Q: What does rVV10 give for Ta₂Se [P4/nmm] ((001) plane strained biaxially by +3%)?
A: The calculated E_gap is 0.0 eV.
When unstrained Ta2Se (P4/nmm) is measured, the band gap is 0 eV (a metal, no gap).

Task: estimate the B3LYP result for MgCd4Se3Te2 [R3m].
Answer: atomic volume 32 Å³/atom

Task: estimate the PET-OMat-S (machine-learned potential) result for Zr2TiRh3 [P4/mmm].
Answer: atomic volume 17 Å³/atom

Task: estimate the HSE06+D3(BJ) result for La2YF3At6 [Cm].
Answer: calculated E_gap 2.9 eV

Task: estimate the DFT (PBEsol) result for Sn₄AsBr₅ [C2/m].
Answer: arithmetic mean of the Voigt and Reuss shear moduli 6.60 GPa, Hill-averaged Young's modulus 16.85 GPa, Γ-point frequency of the computational cell's topmost phonon branch 160.5 cm-1, polycrystalline Poisson's ratio ν (Hill average) 0.277, polycrystalline longitudinal elastic wave velocity v_l 2.115 km/s and shear sound speed (polycrystalline) 1.175 km/s

Task: estimate the HSE06+D3 result for HfPtSSe3 [P3m1].
Answer: length of lattice vector a 3.681 Å, unit-cell parameter c 11.72 Å, density ρ 7.756 g/cc, average nearest-neighbor distance 2.533 Å, shortest bond length from S to its first coordination sphere 2.534 Å and maximum distance from S to its first-shell neighbors 2.534 Å

Q: What does DFT (r2SCAN) give for GaAlSTe₂ [Cc]?
A: The average high-frequency dielectric constant is 6.768 and the orientationally averaged refractive index in the long-wavelength limit is 2.601.

Q: What does hybrid DFT (HSE06) give for In₅CoY [P4/mmm]?
A: The atomic volume is 22 Å³/atom.